Calculated properties

[HSE06 hybrid DFT] Sc3CoAl3Ge2 (space group P-62m): elastic tensor component C33 = 215.3 GPa, elastic tensor component C44 = 109.3 GPa, Voigt-Reuss-Hill Poisson ratio ν_VRH = 0.183, polycrystalline longitudinal sound velocity = 7.024 km s⁻¹, S-wave velocity of the polycrystalline material = 4.376 km s⁻¹, Debye temperature Θ_D from the average sound velocity = 561.2 K
[MACE-MPA-0 (machine-learned potential)] Zr4Ag (space group I4/mmm): heat of formation = -0.04 eV/atom
[SOGGA11-X] ordered Mg0.5Hg0.5Te (space group P-4m2), on the lattice of CdHgTe2: computed direct gap E_g,dir = 2.977 eV
[r2SCAN meta-GGA] HfNb2Au9 (space group P-3m1) (remark: doubtful: a missing or small moment may come from starting with too little spin, or none): min. optical phonon freq. at Γ (imag. as negative) = -31.64 cm-1
[r2SCAN+SOC] TaNbAsP (space group Imm2): near-Fermi-level density of states (DOS, window half-width ≈ 0.4 eV) = 0.190 states/eV per atom
[r2SCAN meta-GGA] Sr2Fe3O5 (space group Cmmm): heat of formation = -2.00 eV/atom
[HSE06 hybrid DFT] Sr2Zn2GeSn (space group P-6m2): near-Fermi-level density of states (DOS, window half-width ≈ 0.2 eV) = 0.181 states/eV per atom, Hill-averaged shear modulus G_H = 34.47 GPa, VRH Young's modulus = 81.93 GPa, elastic tensor component C11 = 113.5 GPa, elastic tensor component C12 = 24.38 GPa, elastic tensor component C13 = 21.52 GPa
[DFT (PBEsol)] K2GaYO4 (space group P2/m), on the lattice of K2GaInO4 (remark: without LO-TO splitting): top zone-centre optical mode = 568 cm-1
[HSE06 hybrid DFT] CaMg2NAs (space group P4/mmm): computed bandgap energy = 0.61 eV
[PBEsol+SOC] Ni2CuZn (space group C2/m): magnetic moment per atom = 0.01 μB per atom
[MACE-MPA-0 (machine-learned potential)] CaRuIrSi2 (space group I-4m2): volume = 17.1 Å^3/atom
[HSE06 hybrid DFT] Zn2Ga2O5 (space group R3m), -1.5% biaxial strain in the (10-10) plane: min. optical phonon freq. at Γ (imag. as negative) = 63.96 cm-1
[HSE06 hybrid DFT] V3AuCu (space group I4mm) (remark: doubtful: it includes the strain energy of another functional's geometry): heat of formation = -0.04 eV/atom
[DFT (PBEsol)] Mg2Hf4CN (space group P-3m1): elastic tensor component C33 = 192.4 GPa, elastic tensor component C44 = 42.72 GPa, Voigt-Reuss-Hill Poisson ratio ν_VRH = 0.252, polycrystalline longitudinal sound velocity = 4.583 km s⁻¹, S-wave velocity of the polycrystalline material = 2.638 km s⁻¹, Debye temperature Θ_D from the average sound velocity = 336.5 K
[r2SCAN meta-GGA] InAl3Ga2N6 (space group Cm): frequency of the highest optical mode at Γ in the computed cell = 757.9 cm-1, alloy formation enthalpy from the P31m parent compounds InGa5N6 and InAl5N6 = -7.966 meV atom⁻¹
[r2SCAN-L] CsScSe2 (space group R-3m): average electron effective mass = 0.60 m_0
[r2SCAN+D3(BJ)-ATM+SOC] Hf3ZrCN3 (space group P4/mmm): heat of formation = -1.76 eV/atom
[HISS] Hf2WN3 (space group I4/mmm): volume = 11.1 Å^3/atom
[HSE06+D3] NBrCl (space group P-1), +2.4% biaxial strain in the (100) plane, other dimensions held: computed direct gap E_g,dir = 3.211 eV
[PET-OMat-S (machine-learned potential)] B2AsN (space group P-4m2), at 4 GPa: volume = 9.5 Å^3/atom
[DFT (PBEsol)] Li2CdSnS4 (space group I-42m): volume = 22.2 Å^3/atom; vs experimental value: Li2CdSnS4 (Pmn21): volume 22.48 Å³/atom (296 K, diffraction)
[HSE06 hybrid DFT] CdCrF6 (space group R-3), on the lattice of ZnCrF6: magnetic moment per atom = 0.25 μB per atom
[MACE-MPA-0 (machine-learned potential)] LaAu2Zn2 (space group I4/mmm), +1% uniaxial strain along [001]: volume = 21.2 Å^3/atom
[DFT (PBEsol)] Y2O3 (space group R-3c): Hill-averaged shear modulus G_H = 64.72 GPa, VRH Young's modulus = 169.3 GPa, elastic tensor component C11 = 269.9 GPa, elastic tensor component C12 = 136.9 GPa, elastic tensor component C13 = 94.81 GPa, elastic tensor component C33 = 177.4 GPa; vs experimental value: Y2O3 (Ia-3): Young's modulus 180 GPa (ceramic, 298 K); Y2O3 (cubic, Ia-3): shear modulus 66.3 GPa
[N12] CaVNiAs2 (space group I-4m2), on the lattice of SrVNiAs2: magnetic moment per atom = 0.18 μB per atom
[mBJ] LaNiSb (space group F-43m): computed direct gap E_g,dir = 0.994 eV
[GW (G₀W₀@PBE)] CsRbHCl (space group R3m), +1.6% biaxial strain in the (0001) plane: computed bandgap energy = 5.47 eV
[DFT (PBEsol)] cubic perovskite CsCaBr3 (space group Pm-3m), +0.5% uniaxial strain along [001]: computed bandgap energy = 4.37 eV
[PET-OMAD-S (machine-learned potential)] ScIrSn (space group F-43m): Hill-averaged shear modulus G_H = 26.76 GPa, VRH Young's modulus = 74.77 GPa, elastic tensor component C11 = 171.5 GPa, elastic tensor component C12 = 96.21 GPa, elastic tensor component C44 = 21.24 GPa, Voigt-Reuss-Hill Poisson ratio ν_VRH = 0.397
[HSE06 hybrid DFT] CuPd2In (space group Fm-3m): min. optical phonon freq. at Γ (imag. as negative) = 125.0 cm-1
[r2SCAN meta-GGA] PbCd2Se3 (space group Imm2), on the lattice of PbCd2S3: min. optical phonon freq. at Γ (imag. as negative) = -35.63 cm-1, mean high-frequency relative permittivity = 6.900, orientationally averaged refractive index in the long-wavelength limit = 2.627
[r2SCAN meta-GGA] Ge5SSe2Te2 (space group R3m) (remark: doubtful: it relaxed to a cell whose proportions differ from the given one's by over 8%; without LO-TO splitting): top zone-centre optical mode = 244 cm-1